formula	space group	system	method	remark	result	experimental value
hcp Zn	P63/mmc	+1.2% biaxial strain in the (0001) plane	r2SCAN	doubtful: the average over energy may be far from the value at the Fermi level itself, and can even change the other way	average DOS within approximately ±0.2 eV of the Fermi level 0.193 states/eV per atom	-
Ni2CaAs2	No. 139	-	vdW-DF	-	average DOS within approximately ±0.2 eV of the Fermi level 0.595 states/eV per atom	-
B2 RuV	-	applied [001]–[110] shear of +5.4%	PBEsol	-	average DOS within approximately ±0.2 eV of the Fermi level 1.544 states/eV per atom; average Fermi velocity 3.083 10⁵ m/s; direction-averaged Drude plasma frequency 5.981 eV; product of resistivity and electron mean free path, averaged over directions 5.117 10⁻¹⁶ Ω m²; total energy per atom referenced to zero strain 13.87 meV/atom; shear stress 6.142 GPa	-
rock-salt LaP	No. 225	-	PBEsol	doubtful	average DOS within approximately ±0.2 eV of the Fermi level 0.115 states/eV per atom	-
Zn2CaSb2	No. 164	+1% (0001) biaxial strain	AM05	doubtful	average DOS within approximately ±0.2 eV of the Fermi level 0.049 states/eV per atom	-
WGeSi	No. 107	-	PBE	-	average DOS within approximately ±0.2 eV of the Fermi level 0.176 states/eV per atom; average Fermi velocity 4.771 10⁵ m/s; direction-averaged Drude plasma frequency 2.743 eV; intraband plasma energy for polarisation parallel to the basal plane 2.549 eV; intraband plasma frequency ωp (E ∥ c) 3.096 eV; product of resistivity and electron mean free path, averaged over directions 43.59 10⁻¹⁶ Ω m²	-
NiYBC	No. 129	-	r2SCAN	-	average DOS within approximately ±0.2 eV of the Fermi level 0.171 states/eV per atom	-
PtNb	No. 194	-	revPBE	-	average DOS within approximately ±0.2 eV of the Fermi level 0.986 states/eV per atom; average Fermi velocity 3.520 10⁵ m/s	-
Ni3Si	No. 221	-	AM05	doubtful	average DOS within approximately ±0.2 eV of the Fermi level 0.455 states/eV per atom	-
rock-salt ScN	No. 225	[110] axis strained uniaxially by +1.6%	LDA	-	average DOS within approximately ±0.2 eV of the Fermi level 0.035 states/eV per atom; total energy per atom referenced to zero strain 3.470 meV/atom; uniaxial stress (+ tensile, − compressive) 6.345 GPa	-
cubic LaH2	-	+0.5% (001) biaxial strain	PBEsol	-	average DOS within approximately ±0.2 eV of the Fermi level 0.320 states/eV per atom; average Fermi velocity 5.050 10⁵ m/s; direction-averaged Drude plasma frequency 3.922 eV; intraband plasma energy for polarisation parallel to the basal plane 3.899 eV; intraband plasma frequency ωp (E ∥ c) 3.968 eV; product of resistivity and electron mean free path, averaged over directions 16.85 10⁻¹⁶ Ω m²	LaH2 (Fm-3m): plasma energy = 3.88 eV (film, ellipsometry)
Nb3Ta	No. 123	-	PBE+SOC	-	average DOS within approximately ±0.2 eV of the Fermi level 1.480 states/eV per atom; average Fermi velocity 4.734 10⁵ m/s	-
Nb2C	No. 164	under 12 GPa	LDA	-	average DOS within approximately ±0.2 eV of the Fermi level 0.520 states/eV per atom; average Fermi velocity 3.258 10⁵ m/s	-
VTiCN	No. 156	-	AM05	-	average DOS within approximately ±0.2 eV of the Fermi level 0.909 states/eV per atom; average Fermi velocity 2.065 10⁵ m/s; spin polarisation in the vicinity of the Fermi level 6.33 %; maximum site-projected spin moment 0.138 μB	-
CuAgCoMo	No. 216	-	revPBE	-	average DOS within approximately ±0.2 eV of the Fermi level 1.016 states/eV per atom; average Fermi velocity 2.008 10⁵ m/s; spin polarisation in the vicinity of the Fermi level -61.56 %; maximum site-projected spin moment 0.913 μB	-
B1 HfC	-	-	PBEsol	-	average DOS within approximately ±0.2 eV of the Fermi level 0.145 states/eV per atom; direction-averaged Drude plasma frequency 3.542 eV; product of resistivity and electron mean free path, averaged over directions 27.30 10⁻¹⁶ Ω m²	-
MgPd2Ca2	No. 71	-	LDA	-	average DOS within approximately ±0.2 eV of the Fermi level 0.414 states/eV per atom	-
TiSb2	No. 140	+1% (001) biaxial strain	WC	doubtful	average DOS within approximately ±0.2 eV of the Fermi level 0.283 states/eV per atom	-
Ga	Cmce	+1% uniaxial strain along [100]	revPBE+D3(BJ)	-	average DOS within approximately ±0.2 eV of the Fermi level 0.217 states/eV per atom; average Fermi velocity 7.963 10⁵ m/s; uniaxial stress (+ tensile, − compressive) 0.423 GPa	-
Pd2ZrSi2	No. 139	-	LDA (VWN)	-	average DOS within approximately ±0.2 eV of the Fermi level 0.537 states/eV per atom	-
TiSi2	No. 139	-	PBEsol	-	average DOS within approximately ±0.2 eV of the Fermi level 0.767 states/eV per atom; average Fermi velocity 4.337 10⁵ m/s; energy per atom referenced to the Fddd structure 197.4 meV/atom	-
SnBiAu2	No. 187	-	PBEsol	-	average DOS within approximately ±0.2 eV of the Fermi level 0.446 states/eV per atom; GH 21.04 GPa; isotropic Young's modulus in the Voigt–Reuss–Hill (VRH) scheme 58.54 GPa; C11 110.4 GPa; C12 81.46 GPa; C13 67.86 GPa	-
W2TaTi	No. 99	-	PBEsol	-	average DOS within approximately ±0.2 eV of the Fermi level 1.139 states/eV per atom; average Fermi velocity 4.357 10⁵ m/s; GH 75.34 GPa; isotropic Young's modulus in the Voigt–Reuss–Hill (VRH) scheme 202.9 GPa; C11 340.6 GPa; C12 178.1 GPa	-
fluorite-type LuH2	-	-	PBEsol	-	average DOS within approximately ±0.2 eV of the Fermi level 0.192 states/eV per atom; average Fermi velocity 7.196 10⁵ m/s; GH 59.71 GPa; isotropic Young's modulus in the Voigt–Reuss–Hill (VRH) scheme 149.0 GPa; C11 149.9 GPa; C12 72.82 GPa	-
RuW3	No. 221	-	r2SCAN	-	average DOS within approximately ±0.2 eV of the Fermi level 0.913 states/eV per atom; average Fermi velocity 6.036 10⁵ m/s; direction-averaged Drude plasma frequency 8.084 eV; product of resistivity and electron mean free path, averaged over directions 5.178 10⁻¹⁶ Ω m²	-
PtTe	P63/mmc	-	r2SCAN	doubtful	average DOS within approximately ±0.2 eV of the Fermi level 0.566 states/eV per atom; average Fermi velocity 6.000 10⁵ m/s	-
Pd	Fm-3m	+1.12% shear strain between [110] and [001]	LDA	-	average DOS within approximately ±0.2 eV of the Fermi level 2.037 states/eV per atom; average Fermi velocity 3.034 10⁵ m/s; direction-averaged Drude plasma frequency 7.695 eV; product of resistivity and electron mean free path, averaged over directions 3.989 10⁻¹⁶ Ω m²; total energy per atom referenced to zero strain 0.456 meV/atom; shear stress 0.939 GPa	unstrained Pd (Fm-3m): plasma energy = 6.5 eV (crystalline, Drude range up to 0.16 eV, damping 0.16 eV, optical)
YAg	Pm-3m	on the lattice of YIn	PBEsol	-	average DOS within approximately ±0.2 eV of the Fermi level 0.674 states/eV per atom; average Fermi velocity 5.264 10⁵ m/s	-
Zr3Al	Pm-3m	at 4 GPa	PBE	-	average DOS within approximately ±0.2 eV of the Fermi level 0.719 states/eV per atom; average Fermi velocity 3.397 10⁵ m/s	-
β-AlLi	-	[111] axis strained uniaxially by +1.5%	PBEsol	-	average DOS within approximately ±0.2 eV of the Fermi level 0.181 states/eV per atom; average Fermi velocity 5.557 10⁵ m/s; direction-averaged Drude plasma frequency 3.013 eV; intraband plasma frequency ωp (E ∥ c) 3.408 eV; product of resistivity and electron mean free path, averaged over directions 32.39 10⁻¹⁶ Ω m²; product of resistivity and electron mean free path in the ab plane 37.73 10⁻¹⁶ Ω m²	-
TaZrB2	No. 123	at the lattice parameters of ZrTaC2	PBE	-	average DOS within approximately ±0.2 eV of the Fermi level 0.289 states/eV per atom; average Fermi velocity 8.164 10⁵ m/s	-
Ru2CaP2	No. 139	-	r2SCAN	-	average DOS within approximately ±0.2 eV of the Fermi level 0.255 states/eV per atom; direction-averaged Drude plasma frequency 4.220 eV; intraband plasma energy for polarisation parallel to the basal plane 3.878 eV; intraband plasma frequency ωp (E ∥ c) 4.832 eV; product of resistivity and electron mean free path, averaged over directions 18.48 10⁻¹⁶ Ω m²; product of resistivity and electron mean free path in the ab plane 21.49 10⁻¹⁶ Ω m²	-